Computed values

CaZnO2 [Pnma] by r2SCAN meta-GGA → theoretical bandgap energy 2.66 eV
ErCl2 (erbium(II) chloride) [R3m] by r²SCAN+D4 → rigidity modulus 15 GPa, Young's modulus 37 GPa
zincblende gallium(III) antimonide [F-43m] by r²SCAN+rVV10 → formation energy per atom -0.21 eV atom⁻¹; vs measured: formation enthalpy = -41.9 kJ/mol
Ti3CrC4 [R-3m] by r2SCAN meta-GGA → formation energy per atom -0.70 eV atom⁻¹
LaSc4GeN3 [Cmcm] by r2SCAN meta-GGA → rigidity modulus 76 GPa, Young's modulus 186 GPa
(110)-oriented TiRuCl6 surface [Fdd2] by the study of adsorption in HSE06+D4 (starting from r²SCAN's structures) → HSE06-D4 Ead of H -0.59 eV, CO adsorption energy (HSE06+D4) -2.46 eV, hydrogen adsorption energy minus CO adsorption energy from HSE06 with the D4 dispersion correction 1.86 eV
(210)-oriented K3BiTe3 surface [P2_13] by r²SCAN+rVV10 → surface formation energy 0.35 J/m^2
(112)-oriented Ca2ScO3 surface [Immm] by r2SCAN meta-GGA → work function 3.09 eV
CuTi12N10 [P2/m] by r2SCAN meta-GGA → V/N 10.3 Å3/atom
(100)-oriented Be8BCl3F16 surface [P2] by r2SCAN meta-GGA → ionization potential 8.01 eV
In31MoO32 [P4mm] by HSE06 hybrid DFT → theoretical bandgap energy 1.04 eV
Mn2P (dimanganese phosphide) [Pnma], (001) surface by r2SCAN meta-GGA → surface formation energy 1.74 J/m^2
Ba5BiMo4O8F21 [P1] by r2SCAN meta-GGA → formation energy per atom -3.15 eV atom⁻¹
ZnPt2Ru3O12 [Cmm2] by r2SCAN meta-GGA → rigidity modulus 89 GPa, Young's modulus 236 GPa
IrSiTe [P2_1/c] by r²SCAN+rVV10 → magnetic moment 0.00 μB per atom
Hf3CN2 [Immm] by r2SCAN meta-GGA → incompressibility 269 GPa
RbZr4O2N3 [R-3m] by r2SCAN meta-GGA → incompressibility 166 GPa
Zn6In5GaAs6Te6 [Pm] by r²SCAN+rVV10 → incompressibility 56 GPa
Zr2SiN4 [Fd-3m] by r2SCAN meta-GGA → V/N 11.8 Å3/atom
CdGa2SnN4 [I-4] by r2SCAN meta-GGA → Eb (hydrogenic donor) 9.0 meV, donor Bohr radius 66.1 Å, total (electronic + ionic) dielectric constant ε0 for screening of a point charge 12.1
Cu2ZnSiSeS3 [Cm] by HSE06 hybrid DFT → theoretical bandgap energy 2.28 eV
(10-14)-oriented Sc2PS surface [R-3m], slab: large by RPBE → RPBE adsorption energy of H 0.53 eV, energy of adsorption of CO (GGA-RPBE) -0.42 eV, RPBE-calculated ΔE_ads(H) − ΔE_ads(CO) 0.96 eV
Ca3Gd9Al13Si7O44N4 [C2] by r2SCAN meta-GGA → rigidity modulus 109 GPa, Young's modulus 272 GPa
WPt3 [C2/m] by r2SCAN meta-GGA → formation energy per atom -0.29 eV atom⁻¹